DFT results

ordered Rb₀.₅Cs₀.₅IO₃ [No. 6] by GGA-PBEsol (remark: without LO-TO splitting) → highest zone-center phonon 765 cm⁻¹
Bi₂SrZn₂ [No. 164] by GGA-PBEsol (remark: without LO-TO splitting) → highest zone-center phonon 146 cm⁻¹
ordered Cs₀.₂Rb₀.₂Li₀.₆I [No. 8] by r²SCAN (remark: without LO-TO splitting) → highest zone-center phonon 303 cm⁻¹
NiB4 [R-3m], -2% biaxial strain in the (0001) plane by GGA-PBEsol (remark: without LO-TO splitting) → highest zone-center phonon 964 cm⁻¹
Al₃PdTi₂ [No. 166], at the lattice parameters of Zr₂PdAl₃ by MACE-MPA-0 (machine-learned potential) (remark: without LO-TO splitting) → highest zone-center phonon 330 cm⁻¹
orthorhombic CdP₂ by GGA-PBEsol (remark: without LO-TO splitting) → highest zone-center phonon 460 cm⁻¹; vs experiment: CdP2 (P43212): highest zone-centre phonon = 465.7 cm⁻¹ (single crystal, infrared reflectance)
O₈SnSrV₂ [No. 164], -4.5% (112̄0) biaxial strain, out-of-plane dimension fixed by GGA-PBEsol (remark: without LO-TO splitting) → highest zone-center phonon 1022 cm⁻¹
AlMgNi₂ [No. 123] by r²SCAN (remark: without LO-TO splitting) → highest zone-center phonon 365 cm⁻¹
LaBr2I [R-3m] by vdW-DF-cx (remark: without LO-TO splitting) → highest zone-center phonon 177 cm⁻¹
MgSnO3 [Cmcm] by HSE (remark: without LO-TO splitting) → highest zone-center phonon 692 cm⁻¹
Al₂Se₅ [No. 87], under biaxial strain of +0.5% in the (001) plane by PBEsol+D3(BJ)-ATM (remark: without LO-TO splitting) → highest zone-center phonon 406 cm⁻¹
Bi₂RbS₄Tl [No. 5], at the lattice parameters of CsRbBi₂S₄ by PET-OMAD-S (machine-learned potential) (remark: without LO-TO splitting) → highest zone-center phonon 290 cm⁻¹
BaCdMoO₆Sr [No. 216] by vdW-DF-C09 (remark: without LO-TO splitting) → highest zone-center phonon 838 cm⁻¹
BaInRhSn [No. 160] by GGA-PBEsol (remark: without LO-TO splitting) → highest zone-center phonon 168 cm⁻¹
BaSe2S [P-421m] by HSE (remark: without LO-TO splitting) → highest zone-center phonon 392 cm⁻¹
Cu₂LaLuO₂S₂ [No. 99] by HSE (remark: without LO-TO splitting) → highest zone-center phonon 515 cm⁻¹